{"formula": "ZrGeSi2O8", "sg": "P2/m", "xc": "DFT-PBE", "mass per unit volume [g/cc]": 4.976, "mean nearest-neighbour distance [Å]": 1.847, "lattice parameter a [Å]": 4.464, "b-axis lattice constant [Å]": 2.891, "lattice constant c [Å]": 8.999, "lattice angle β of the conventional cell [deg]": 90.87}
{"formula": "Co2Pt5IrSi8", "sg": "Cm, no. 8", "xc": "DFT-PBEsol", "mass per unit volume [g/cc]": 11.30, "mean nearest-neighbour distance [Å]": 2.340, "lattice parameter a [Å]": 11.85, "b-axis lattice constant [Å]": 6.969, "lattice constant c [Å]": 5.376, "lattice angle β of the conventional cell [deg]": 90.07}
{"formula": "half-Heusler LuPtBi", "xc": "DFT-PBEsol", "mass per unit volume [g/cc]": 13.57, "mean nearest-neighbour distance [Å]": 2.844, "lattice parameter a [Å]": 6.569, "mean Lu-site bond distance (CN = 4) [Å]": 2.844, "expt.": "a = 6.578 Å (single crystal, X-ray diffraction)"}
{"formula": "CaSn", "sg": "Cmcm, no. 63", "xc": "DFT-PBEsol", "mass per unit volume [g/cc]": 4.487, "mean nearest-neighbour distance [Å]": 3.063, "lattice parameter a [Å]": 4.741, "b-axis lattice constant [Å]": 11.46, "lattice constant c [Å]": 4.328, "mean Sn-site bond distance (CN = 2) [Å]": 2.913, "expt.": "a = 4.81, b = 11.54, c = 4.35 Å (base-centered orthorhombic Cmcm, single crystal, single-crystal X-ray diffraction, on the paper's own axes)"}